{"formula": "Ni₃CoSi₄", "sg": "R3", "case": "(0001) biaxial strain, ε = -2%", "xc": "PBE", "cell length a [Å]": 6.234, "cell parameter along the c axis [Å]": 7.876, "mass per unit volume [g/cm3]": 6.528, "mean nearest-neighbour distance [Å]": 2.338, "shortest bond length from Co to its first coordination sphere [Å]": 2.354, "longest center-to-vertex distance in the Co coordination polyhedron [Å]": 2.426}
{"formula": "P-aurous bromide", "case": "(001) biaxial strain, ε = -0.8%", "xc": "PBE+D3(BJ)", "cell length a [Å]": 4.172, "cell parameter along the c axis [Å]": 12.47, "mass per unit volume [g/cm3]": 8.472, "mean nearest-neighbour distance [Å]": 2.489, "shortest bond length from Au to its first coordination sphere [Å]": 2.489, "longest center-to-vertex distance in the Au coordination polyhedron [Å]": 2.489, "experiment": "unstrained AuBr (P42/ncm): a = 4.296, c = 12.146 Å (diffraction); unstrained AuBr (phase not stated): density = 7.9 g/cm³"}
{"formula": "WTaSe₂Te₂", "sg": "P6̄m2", "case": "[11̄00] axis strained uniaxially by -2%", "xc": "rev-vdW-DF2", "cell length a [Å]": 3.438, "cell parameter along the c axis [Å]": 13.54, "mass per unit volume [g/cm3]": 9.206, "mean nearest-neighbour distance [Å]": 2.659, "shortest bond length from Se to its first coordination sphere [Å]": 2.598, "longest center-to-vertex distance in the Se coordination polyhedron [Å]": 2.615}
{"formula": "Co₉NbTaTi", "sg": "P4mm", "case": "(001) biaxial strain, ε = +1.6%", "xc": "PBEsol", "cell length a [Å]": 3.625, "cell parameter along the c axis [Å]": 10.51, "mass per unit volume [g/cm3]": 10.25, "mean nearest-neighbour distance [Å]": 2.509, "shortest bond length from Nb to its first coordination sphere [Å]": 2.524, "longest center-to-vertex distance in the Nb coordination polyhedron [Å]": 2.563}
{"formula": "orthorhombic indium(II) sulfide", "sg": "Pnnm", "xc": "PBEsol", "cell length a [Å]": 4.385, "b [Å]": 10.68, "cell parameter along the c axis [Å]": 3.950, "mass per unit volume [g/cm3]": 5.277, "mean nearest-neighbour distance [Å]": 2.516, "experiment": "a = 4.451, b = 10.65, c = 3.946 Å (orthorhombic, single crystal, 275 K, single-crystal X-ray diffraction, on the paper's own axes), density = 5.18 g/cm³"}
{"formula": "NiCoFe₂", "sg": "I4̄m2", "case": "[110] axis strained uniaxially by +2.4%", "xc": "PBEsol", "cell length a [Å]": 3.512, "cell parameter along the c axis [Å]": 7.076, "mass per unit volume [g/cm3]": 8.726, "mean nearest-neighbour distance [Å]": 2.457, "shortest bond length from Co to its first coordination sphere [Å]": 2.457, "longest center-to-vertex distance in the Co coordination polyhedron [Å]": 2.510}
{"formula": "GaAlIn₂N₄", "sg": "P3m1", "xc": "PBEsol", "cell length a [Å]": 3.330, "cell parameter along the c axis [Å]": 10.95, "mass per unit volume [g/cm3]": 6.037, "mean nearest-neighbour distance [Å]": 1.973, "shortest bond length from Al to its first coordination sphere [Å]": 1.867, "longest center-to-vertex distance in the Al coordination polyhedron [Å]": 1.997}
{"formula": "Sn₂CuAu", "sg": "P3̄m1", "xc": "PBE", "cell length a [Å]": 4.310, "cell parameter along the c axis [Å]": 5.335, "mass per unit volume [g/cm3]": 9.635, "mean nearest-neighbour distance [Å]": 2.719, "shortest bond length from Sn to its first coordination sphere [Å]": 2.770, "longest center-to-vertex distance in the Sn coordination polyhedron [Å]": 2.880, "experiment": "a = 4.26, c = 5.269 Å (single crystal, X-ray diffraction)"}
{"formula": "W₃NbS₈", "sg": "Pmm2", "case": "at 8 gigapascals", "xc": "r2SCAN+D3(BJ)", "cell length a [Å]": 3.148, "b [Å]": 11.48, "cell parameter along the c axis [Å]": 5.458, "mass per unit volume [g/cm3]": 7.583, "mean nearest-neighbour distance [Å]": 2.388, "⟨d⟩ from the Nb site to its 6 NNs [Å]": 2.416}
{"formula": "AlIn₆P₇", "sg": "I4̄m2", "case": "(001) biaxial strain, ε = +1.5%", "xc": "LDA", "cell length a [Å]": 4.148, "cell parameter along the c axis [Å]": 39.67, "mass per unit volume [g/cm3]": 4.538, "mean nearest-neighbour distance [Å]": 2.503, "shortest bond length from Al to its first coordination sphere [Å]": 2.404, "longest center-to-vertex distance in the Al coordination polyhedron [Å]": 2.404}
{"formula": "W₂Nb", "sg": "I4/mmm", "case": "(001) biaxial strain, ε = +0.8%", "xc": "PBE", "cell length a [Å]": 3.241, "cell parameter along the c axis [Å]": 9.630, "mass per unit volume [g/cm3]": 15.12, "mean nearest-neighbour distance [Å]": 2.780, "shortest bond length from W to its first coordination sphere [Å]": 2.762, "longest center-to-vertex distance in the W coordination polyhedron [Å]": 2.816}
{"formula": "CoCu3Al3", "sg": "Imm2", "case": "+0.75% biaxial strain in the (100) plane", "xc": "PBEsol", "cell length a [Å]": 2.757, "b [Å]": 3.446, "cell parameter along the c axis [Å]": 18.34, "mass per unit volume [g/cm3]": 6.299, "mean nearest-neighbour distance [Å]": 2.484, "shortest bond length from Co to its first coordination sphere [Å]": 2.415}
{"formula": "Ga2TeSe", "sg": "P3m1", "case": "-1.2% biaxial strain in the (0001) plane", "xc": "PBE+D3(BJ)", "cell length a [Å]": 3.890, "cell parameter along the c axis [Å]": 32.65, "mass per unit volume [g/cm3]": 5.370, "mean nearest-neighbour distance [Å]": 2.509, "shortest bond length from Ga to its first coordination sphere [Å]": 2.436, "longest center-to-vertex distance in the Ga coordination polyhedron [Å]": 2.631}
{"formula": "Ta₂ZrC₃", "sg": "C2/m", "case": "(001) biaxial strain, ε = +1.5%", "xc": "PBEsol", "cell length a [Å]": 16.80, "b [Å]": 3.238, "cell parameter along the c axis [Å]": 5.481, "mass per unit volume [g/cm3]": 11.58, "mean nearest-neighbour distance [Å]": 2.250, "shortest bond length from Ta to its first coordination sphere [Å]": 2.228}
{"formula": "ZnHg₂PbTe₄", "sg": "Pmm2", "case": "(001) biaxial strain, ε = +1%", "xc": "PBEsol", "cell length a [Å]": 4.572, "b [Å]": 9.820, "cell parameter along the c axis [Å]": 6.278, "mass per unit volume [g/cm3]": 6.976, "mean nearest-neighbour distance [Å]": 2.760, "shortest bond length from Hg to its first coordination sphere [Å]": 2.808}
{"formula": "CrTi₂Li₂O₇", "sg": "P2₁/m", "xc": "PBE+U", "cell length a [Å]": 7.560, "b [Å]": 3.745, "cell parameter along the c axis [Å]": 9.385, "β (conventional cell) [degrees]": 96.80}
{"formula": "Ga3Al3NP5", "sg": "Cm", "case": "+1% uniaxial strain along [010]", "xc": "PBE", "cell length a [Å]": 13.98, "b [Å]": 3.825, "cell parameter along the c axis [Å]": 8.976, "mass per unit volume [g/cm3]": 3.304, "mean nearest-neighbour distance [Å]": 2.236, "shortest bond length from Ga to its first coordination sphere [Å]": 2.036}
{"formula": "SnSi₇C₈", "sg": "R3m", "case": "(0001) biaxial strain, ε = +1%", "xc": "PBE", "cell length a [Å]": 3.188, "cell parameter along the c axis [Å]": 62.08, "mass per unit volume [g/cm3]": 3.750, "mean nearest-neighbour distance [Å]": 1.907, "shortest bond length from Si to its first coordination sphere [Å]": 1.852, "longest center-to-vertex distance in the Si coordination polyhedron [Å]": 1.943}
{"formula": "BeCd2ZnSe4", "sg": "Pm", "case": "-0.75% biaxial strain in the (100) plane", "xc": "PBE", "cell length a [Å]": 6.858, "b [Å]": 4.058, "cell parameter along the c axis [Å]": 7.034, "mass per unit volume [g/cm3]": 5.218, "mean nearest-neighbour distance [Å]": 2.412, "shortest bond length from Cd to its first coordination sphere [Å]": 2.601}
{"formula": "CrZnAg₂F₇", "sg": "Imma", "xc": "PBE+U", "cell length a [Å]": 7.436, "b [Å]": 10.59, "cell parameter along the c axis [Å]": 7.868, "experiment": "a = 7.316, b = 10.362, c = 7.688 Å (powder, on the paper's own axes)"}
{"formula": "rubidium graphite", "sg": "P6/mmm", "case": "(0001) biaxial strain, ε = +1%", "xc": "PBEsol", "cell length a [Å]": 5.008, "cell parameter along the c axis [Å]": 5.515, "mass per unit volume [g/cm3]": 2.517, "mean nearest-neighbour distance [Å]": 1.630, "shortest bond length from Rb to its first coordination sphere [Å]": 3.114, "longest center-to-vertex distance in the Rb coordination polyhedron [Å]": 3.114}
{"formula": "Ge₂BiSb₃Te₈", "sg": "Cm", "xc": "rev-vdW-DF2", "cell length a [Å]": 27.63, "b [Å]": 4.300, "cell parameter along the c axis [Å]": 7.455, "mass per unit volume [g/cm3]": 6.552, "mean nearest-neighbour distance [Å]": 2.998, "β (conventional cell) [degrees]": 95.20}
{"formula": "Si₄CSn₃", "sg": "Pm", "xc": "r2SCAN", "cell length a [Å]": 5.647, "b [Å]": 3.870, "cell parameter along the c axis [Å]": 8.040, "mass per unit volume [g/cm3]": 4.541, "mean nearest-neighbour distance [Å]": 2.240, "β (conventional cell) [degrees]": 90.60}
{"formula": "BaKI₃", "sg": "P4/mbm", "xc": "r2SCAN", "cell length a [Å]": 9.068, "cell parameter along the c axis [Å]": 6.685, "mass per unit volume [g/cm3]": 3.366, "mean nearest-neighbour distance [Å]": 3.485, "shortest Ba nearest-neighbor distance [Å]": 3.343}
{"formula": "Ni₂Co₂RuSi₁₀", "sg": "I4mm", "xc": "PBEsol", "cell length a [Å]": 3.784, "cell parameter along the c axis [Å]": 27.44, "mass per unit volume [g/cm3]": 5.218, "mean nearest-neighbour distance [Å]": 2.309, "shortest bond length from Ni to its first coordination sphere [Å]": 2.296, "longest center-to-vertex distance in the Ni coordination polyhedron [Å]": 2.356}
{"formula": "Co₉Fe", "sg": "P6̄m2", "case": "at 6 gigapascals", "xc": "PBE", "cell length a [Å]": 2.467, "cell parameter along the c axis [Å]": 20.11, "mass per unit volume [g/cm3]": 9.188, "mean nearest-neighbour distance [Å]": 2.449, "shortest bond length from Co to its first coordination sphere [Å]": 2.445, "longest center-to-vertex distance in the Co coordination polyhedron [Å]": 2.520}
{"formula": "MgCd2ZnO4", "sg": "P3m1", "xc": "PBEsol", "cell length a [Å]": 3.391, "cell parameter along the c axis [Å]": 11.20, "mass per unit volume [g/cm3]": 5.632, "mean nearest-neighbour distance [Å]": 2.040}
{"formula": "GaInCu₂O₄", "sg": "P6̄m2", "xc": "PBE", "cell length a [Å]": 3.186, "cell parameter along the c axis [Å]": 23.29, "mass per unit volume [g/cm3]": 6.091, "mean nearest-neighbour distance [Å]": 1.923, "shortest bond length from O to its first coordination sphere [Å]": 1.855, "longest center-to-vertex distance in the O coordination polyhedron [Å]": 2.075}
{"formula": "TiZr₅N₆", "sg": "Pmmm", "case": "(001) biaxial strain, ε = -1%", "xc": "r2SCAN", "cell length a [Å]": 3.173, "b [Å]": 4.498, "cell parameter along the c axis [Å]": 9.701, "mass per unit volume [g/cm3]": 7.053, "mean nearest-neighbour distance [Å]": 2.233, "shortest bond length from Zr to its first coordination sphere [Å]": 2.231}
{"formula": "MoTiTe₄", "sg": "P6̄m2", "xc": "rev-vdW-DF2", "cell length a [Å]": 3.624, "cell parameter along the c axis [Å]": 13.77, "mass per unit volume [g/cm3]": 6.937, "mean nearest-neighbour distance [Å]": 2.756}
{"formula": "CrTb₂Si₃", "sg": "P6₃/mmc", "xc": "PBE", "cell length a [Å]": 8.271, "cell parameter along the c axis [Å]": 7.818}
{"formula": "SnZrTe₄", "sg": "P2/m", "case": "[001] axis strained uniaxially by +2%", "xc": "PBE+D3(BJ)", "cell length a [Å]": 6.286, "b [Å]": 3.905, "cell parameter along the c axis [Å]": 7.498, "mass per unit volume [g/cm3]": 6.500, "mean nearest-neighbour distance [Å]": 2.909, "shortest bond length from Te to its first coordination sphere [Å]": 2.888}